## AlGeTe (P-3m1)
hybrid DFT (HSE06) results
calculated bandgap: 1.22 eV

## Cs2Be17NiHf18SnTe17 (C2)
r²SCAN+rVV10 results
calculated bandgap: 0.00 eV

## Zr4O5N2 (Amm2)
DFT (r2SCAN) results
calculated E_g^dir: 3.31 eV

## CaFe3B2 (P6/mmm, no. 191)
DFT (r2SCAN) results
magnetic moment: 0.00 μB per atom

## Ca2Fe2O5 (Pbam)
r²SCAN+U results
modulus of elasticity in shear: 49 GPa
Young modulus: 130 GPa

## HgZnAs4 (P21/c, no. 14)
hybrid DFT (HSE06) results
mean atomic volume: 25.5 Å3/atom

## Co2ScO2(BO3) (Pbam, no. 55)
hybrid DFT (HSE06) results
calculated bandgap: 3.95 eV

## Ba4As2Te (I-42d, no. 122), (100) surface plane
RPBE results
E_ads of NH (RPBE): 0.84 eV

## ThNiGe (P63/mmc, no. 194)
DFT (r2SCAN) results
magnetic moment: 0.00 μB per atom

## Ti2W7N10 (P4/mmm, no. 123), neutral vacancy on the nitrogen sublattice (V_N)
DFT (r2SCAN) results
change in total cell magnetization due to one vacancy: 0.00 Bohr magnetons

## rhombohedral LiNbO3 (R3c, no. 161)
derived from the study of a defect (r²SCAN, against HSE06's band edges), and from the study of self-trapping (r²SCAN, with the carrier's self-interaction removed) results
energy cost of replacing a hole with a proton: -1.89 eV

## SbSiTe3 (R-3, no. 148)
HSE06+D3 results
calculated bandgap: 0.71 eV
measured: band gap = 0.6 eV (powder, optical absorption edge)

## LiZn2AlO4 (Pmn21)
hybrid DFT (HSE06) results
calculated E_g^dir: 4.50 eV

## Pd3Al4Ge (R3m, no. 160)
DFT (r2SCAN) results
heat of formation: -0.63 eV per atom

## Y3Al2B3O12 (Ia-3d, no. 230)
DFT (r2SCAN) results
modulus of elasticity in shear: 146 GPa
Young modulus: 361 GPa

## MgAsTe2Br (R-3m)
rev-vdW-DF2 results
magnetic moment: 0.00 μB per atom

## LaCdSb2 (P4/nmm), (103) surface
r²SCAN+rVV10 results
work function φ: 3.79 eV

## LiAgCu2I4 (I-42m)
DFT (r2SCAN) results
D_calc: 5.10 g/cc
energy relative to competing phases: 24 meV/atom
cohesive energy: 2.67 eV per atom

## HfGe7Si4Se24 (P1, no. 1), (110) surface plane
r²SCAN+rVV10 results
surface energy per unit area: 0.58 J m-2

## Na2TeO3 (P-3, no. 147), spin-unpolarized
DFT (r2SCAN) results
heat of formation: -1.58 eV per atom
measured: Na2TeO3 (P21/c): formation enthalpy = -1003 kJ/mol

## ScNi4As2 (Cmmm, no. 65)
DFT (r2SCAN) results
D_calc: 7.47 g/cc
energy relative to competing phases: 184 meV/atom
cohesive energy: 4.48 eV per atom
Fermi-level density of states: 0.72 per eV per atom

## Sc2Ti6TaN9 (P-31m), (11-22) surface
DFT (r2SCAN) results
work function φ: 2.50 eV

## CuHg2InSe4 (Cm, no. 8)
r²SCAN+rVV10 results
heat of formation: -0.36 eV per atom

## La3GeTe2 (Fddd, no. 70)
r²SCAN+D4 results
K_0: 58 GPa

## CsSi2BO6 (I41/acd, no. 142), (100) surface plane
DFT (r2SCAN) results
ionisation energy: 6.17 eV

## TmCoGa5 (P4/mmm), (112) surface, no spin
DFT (r2SCAN) results
surface energy per unit area: 1.26 J m-2

## AuRh2Te4 (P-1)
r²SCAN+rVV10 results
K_0: 93 GPa

## MgTlAs (P21/m, no. 11)
DFT (r2SCAN) results
energy relative to competing phases: 23 meV/atom

## K2Hg (P63/mmc)
r²SCAN+rVV10 results
mean atomic volume: 49.8 Å3/atom

## AgCuMgSiTe4 (Pc)
hybrid DFT (HSE06) results
calculated E_g^dir: 1.59 eV

## Tb2MgZrO6 (P21/c)
r²SCANh results
remark: 4f levels left out
calculated bandgap: 5.94 eV

## Mg2Pd6Be (Fm-3m)
DFT (r2SCAN) results
D_calc: 8.60 g/cc
energy relative to competing phases: 62 meV/atom
cohesive energy: 4.03 eV per atom
Fermi-level density of states: 0.48 per eV per atom